First-principles data

With r²SCAN, we obtain for CaIrO3-type magnesium metasilicate a volume of 8.1 Å³ per atom. As measured, MgSiO3 (Pbca) has a volume of 10.42 Å³/atom (diffraction).
With r2SCAN, against HSE06's band edges, we obtain for H$_{i}$ in NaBC (P$\bar{6}$m2, no. 187) a defect's donor level, below the conduction-band bottom of 0.38 eV, a defect's acceptor level, above the valence-band top of 0.68 eV, a defect's deepest level, from the nearer band edge of 0.38 eV and a formation energy of interstitial H⁺ at the valence-band top of 1.59 eV.
With r2SCAN+rVV10, we obtain for Sn$_4$Y$_4$BaSe (Pmmn, no. 59) (NSP calculation) a density of 6.05 g/cm³, a cohesive energy of 4.78 eV/atom and a states at Fermi level of 0.438 per eV per atom.
Calculations on Ti8MoC6Sb2 (Cm) with r²SCAN (remark: the magnetic order is undecided) yield a largest atomic moment of 0.09 μB, a magnetisation of 0.03 T, a size of the spin polarisation at Fermi level of 13 % and a lead of parallel spins over the best other order of 2 meV per magnetic atom.
Calculations on RbNaY2O4 (P63/mmc) with r²SCAN yield a density of 4.70 g/cm³ and a cohesive energy of 5.64 eV/atom.
With r2SCAN+rVV10, we obtain for hexagonal perovskite barium nickel trioxide an energy of formation of -2.02 eV per atom.
Calculations on Ga$_2$IrCo$_3$Ta$_2$ (P$\bar{4}$m2, no. 115) with r²SCAN yield a mean energy of a set of vacancies of 1.06 eV.
With r²SCAN, we obtain for the (100) L12 Ag$_3$Mg surface a surface energy of 1.00 J/m².
Calculations on Ce4Si3 (I-43d) with r2SCAN+rVV10 (remark: the magnetic order is undecided) yield a net moment of 0.57 μB per atom.
With r²SCAN, we obtain for Al$_5$Nb$_2$ZrMgSc (R$\bar{3}$m, no. 166) a volume of 17.8 Å³ per atom.
With r²SCAN, we obtain for ZrSc$_2$Y$_2$GdO$_{12}$ (Cm, no. 8) (remark: the magnetic order is undecided) a largest atomic moment of 6.87 μB, a magnetisation of 0.37 T and a lead of parallel spins over the best other order of -1 meV per magnetic atom.
With r²SCAN, we obtain for the (11$\bar{1}$) CoMnC surface (P2$_1$/c, no. 14) a surface energy of 1.90 J/m².
Calculations on SrBa$_3$Ge$_2$ (P$\bar{6}$2m, no. 189) with r²SCAN yield a bulk modulus of 26 GPa.
Calculations on TcIn$_{23}$Sc$_7$MgS$_{48}$ (R3, no. 146) with r²SCAN (remark: the magnetic order is undecided) yield a largest atomic moment of 1.95 μB, a magnetisation of 0.02 T and a lead of parallel spins over the best other order of 0.0 meV per magnetic atom.
With HSEsol, we obtain for BeIn15As15Te (Cm) a density of 5.69 g/cm³ and an energy above competing phases of 14 meV/atom.
With r²SCAN, we obtain for Ni$_{17}$Ta$_4$Te$_4$ (P4mm, no. 99) a shear modulus of 55 GPa and a Young's modulus of 143 GPa.
Calculations on the (80$\bar{1}$) NiMg$_4$Cu$_4$O$_9$ surface (C2/m, no. 12) with r²SCAN yield an ionization potential of 4.87 eV.
Calculations on Cs2GeSb2 (Ibam) with DD-r2SCANH with spin-orbit coupling yield a theoretical band gap of 1.39 eV.
Calculations on WONF (Pnma, no. 62) with r2SCAN+rVV10 yield a theoretical band gap of 2.26 eV.
Calculations on Cs18Br19 (P2/m) with r²SCAN yield a volume of 43.5 Å³ per atom.
Calculations on the (010) surface of Ba2LuBO2N2 (C2/m) with r²SCAN yield a surface energy of 0.94 J/m².
Calculations on Sn(SeO$_3$)$_2$ (stannic selenite) (Pa$\bar{3}$, no. 205) with HSE yield a theoretical band gap of 4.68 eV.
With r²SCAN, we obtain for the (130) V$_3$Bi$_2$K$_3$O$_{12}$ surface (C2/c, no. 15) a surface energy of 0.47 J/m².
With r²SCAN, we obtain for Bi$_2$Sn$_6$Cu$_5$Ni$_2$ (P$\bar{3}$m1, no. 164) a theoretical band gap of 0.00 eV.